Computed values

r2SCAN meta-GGA predicts that β-Ge3N4 has a lowest zone-centre optic mode frequency (negative when imaginary) of 112.6 cm⁻¹, a one-third of the trace of the high-frequency dielectric tensor of 4.774, an isotropically averaged refractive index n(λ → ∞) of 2.185 and a refractive index difference n_e − n_o of 0.032. In experiments on Ge3N4 (Fd-3m), the refractive index is 2.4 (Brillouin scattering combined with laser ultrasonics). PET-OMat-S (machine-learned potential) gives a sheet of MnPS3 (remark: not the ground state) an in-plane ⟨Y_2D⟩ of 55.69 N/m. PET-OMAD-S (machine-learned potential) gives NaLiSbNbS6 (R3) (under uniaxial strain of +4.5% in the [0001] direction, other dimensions fixed) a strain energy of 3.754 meV per atom and a uniaxial stress σ (positive in tension) of 1.040 GPa. DFT (PBE) predicts that AuAg2 (I4/mmm) (on the lattice of AuCu2) has a calculated E_gap of 0.0 eV. DFT-LDA gives PbSc2ZrO6 (R32) a calculated minimum direct band gap of 2.299 eV. DFT (PBEsol) predicts that ScInAlN3 (Imm2) (-0.5% strain applied along the [001] axis) has a distance from scandium to the furthest atom in its first coordination sphere of 2.281 Å and a mean transverse normal strain of 0.119 %. PET-OMAD-S (machine-learned potential) predicts that Ca6AuIn (C2/m) has a cell volume per atom of 33 Å^3/atom. PET-OMAD-S (machine-learned potential) gives Cs2PbCdBr6 (Pmm2) (-1.2% strain applied along the [010] axis) a cell volume per atom of 37 Å^3/atom. r2SCAN meta-GGA predicts that MgCdSnGeO6 (R3) (+1.5% (0001) biaxial strain) has an ε_⊥ (normal to the (0001) plane) of -1.212 %. r2SCAN meta-GGA gives PtIn2 (Fm-3m) a cell volume per atom of 22 Å^3/atom. In experiments on it, the volume is 21.48 Å³/atom (diffraction). DFT (PBE) gives ordered Ni3Ge0.5Si0.5 (P4/mmm) (-1% (001) biaxial strain) an ε_⊥ (normal to the (001) plane) of 1.036 %. optB88-vdW gives SrGa2 (P6/mmm) (-4.5% strain applied along the [1-100] axis) a calculated E_gap of 0.0 eV. r2SCAN meta-GGA predicts that Ga4P2AsSb (R3m) (with the lattice vectors of In4P2AsSb) (remark: without LO-TO splitting) has a highest-frequency Γ mode without LO–TO splitting of 280 cm⁻¹. rev-vdW-DF2 predicts that ordered NbS0.25Se1.75 (P3m1) (-3% (0001) biaxial strain) (remark: doubtful) has an electronic DOS in a window of about ±0.4 eV centered on the Fermi energy of 0.682 states/eV per atom. GFN1-xTB (tight binding) gives Ge7Si (P3m1) (+1% biaxial strain in the (0001) plane) (remark: doubtful: so small a gap may close between the k-points) a calculated E_gap of 0.1 eV. SevenNet-0 (machine-learned potential) predicts that LiFeSb (P4/nmm) has a lowest zone-centre optic mode frequency (negative when imaginary) of 68.51 cm⁻¹. PET-MAD-S 1.6 (machine-learned potential) predicts that LaAl6 (Pm-3m) (remark: without LO-TO splitting) has a highest-frequency Γ mode without LO–TO splitting of 586 cm⁻¹. DFT (PBEsol) gives MoPt2 (Immm) ([001], [010] shear strain component = +4.5%) an avg. NN distance r_NN of 2.703 Å, a minimum first-shell coordination distance d_min of Mo of 2.708 Å and a distance from molybdenum to the furthest atom in its first coordination sphere of 2.796 Å. r2SCAN meta-GGA predicts that Ti3MoN2 (Imm2) (+1.5% uniaxial strain along [010], other dimensions held) has an electronic DOS in a window of about ±0.2 eV centered on the Fermi energy of 0.701 states/eV per atom. DFT (PBE) predicts that Fe2CoNi (P2/m) has an a-axis lattice constant of 2.452 Å, a b lattice parameter of 3.985 Å, a unit-cell parameter c of 4.743 Å, a density of 8.343 g/cm^3, an avg. NN distance r_NN of 2.438 Å and a lattice angle β of the conventional cell of 99.97 deg. vdW-DF-cx predicts that HfCoPt6 (P4/mmm) has an electronic DOS in a window of about ±0.4 eV centered on the Fermi energy of 1.051 states/eV per atom and a maximum site-projected spin moment of 2.110 μ_B. DFT (PBEsol) gives TiCuBi (P6_3/mmc) a calculated E_gap of 0.0 eV. DFT (PBE) predicts that Fe7Ge4 (P-6m2) (-1% (11-20) biaxial strain) has a cell volume per atom of 13 Å^3/atom. PBE+D3(BJ) gives ordered SnS1.5Se0.5 (Pmc2_1) (under uniaxial strain of +2% in the [010] direction, other dimensions fixed) a strain energy of 3.241 meV per atom and a uniaxial stress σ (positive in tension) of 2.233 GPa.